Calculated properties

1. Ni2GeO4 (space group Fd-3m): DFT (PBE) heat of formation -1.11 eV/atom
2. gamma-Fe2SiO4 (space group Fd-3m): DFT (PBE) unit cell dimension a 8.253 Å; vs measured: a = 8.237 Å (293 K, diffraction)
3. CsCl-type LiAg (space group Pm-3m), (110) surface, 8.9 Å film: r2SCAN+D3(BJ) surface energy per unit area 0.97 J/m²
4. PtSnSe₄ (space group No. 10), Zr-for-Sn substitution, 1 of 4 replaced: r2SCAN+rVV10 (remark: doubtful: it includes the strain energy of another functional's geometry) ΔE_sub -2.49 eV